First-principles data

Crystal & Symmetry & System & experimental value & Method & Remark & Result \\
\hline
cubic perovskite cesium tin fluoride & - & - & CsSnF3 (P21/c): volume = 22.72 Å³/atom (296 K, diffraction) & DFT (PBEsol) & - & volume 20.9 Å³ per atom \\
Br12 Cd1 Cs4 Pb3 & Im$\bar{3}$m, cubic & +2.4% biaxial strain in the (001) plane & - & DFT (r2SCAN) & - & mean electron effective mass 0.31 electron masses \\
AuCu3-type ScIn3 & Pm-3m & +2% biaxial strain in the (001) plane & unstrained ScIn3 (Pm-3m): volume = 22.18 Å³/atom (diffraction) & DFT (LDA) & - & volume 21.8 Å³ per atom \\
O6 Pb1 Sr1 Zr2 & Pmm2, orthorhombic & on the lattice of SrPbTi2O6 & - & DFT (PBE) & - & calculated smallest direct gap 3.448 eV \\
NaMgAlO3 & C2/c & - & - & MACE-MPA-0 (machine-learned potential) & - & formation energy -2.44 eV per atom \\
ordered Zr$_{0.25}$Hf$_{0.75}$O$_2$ & Cm, monoclinic & - & - & DFT (LDA) & - & mean electron effective mass 0.62 electron masses \\
Al4 Eu1 Pd1 & Pmma, orthorhombic & - & - & PBE+U & - & formation energy -0.49 eV per atom \\
CdHgTe2 & R3m & - & - & DFT (PBE) & without LO-TO splitting & highest zone-center phonon frequency 133 cm⁻¹ \\
Ge5 Pb1 & P2$_1$, monoclinic & +2% biaxial strain in the (001) plane & - & DFT (PBEsol) & - & volume 23.1 Å³ per atom \\
gamma-titanium aluminide & P4/mmm, tetragonal & on the lattice of TiGa & unstrained TiAl (γ, P4/mmm): shear modulus = 70.1 GPa, Young's modulus = 185 GPa (298 K) & WC & - & density of states within about 0.2 eV of the Fermi level 0.881 states/eV per atom; mean Fermi velocity 3.746 10⁵ m/s; shear modulus (Hill average) 74.83 GPa; Young's modulus (Hill average) 190.3 GPa; elastic constant C11 226.2 GPa; elastic constant C12 75.68 GPa \\
N2 Nb1 O1 Sc1 & Cmmm, orthorhombic & +2% uniaxial strain along [010], other dimensions held & - & DFT (PBE) & - & lowest optical phonon at the zone centre (negative if imaginary) 72.92 cm⁻¹; mean electronic relative permittivity 6.441; long-wavelength refractive index (mean over directions) 2.538 \\
thortveitite-type indium disilicate & - & +3% biaxial strain in the (100) plane, other dimensions held & - & DFT (LDA) & - & calculated band gap 2.54 eV \\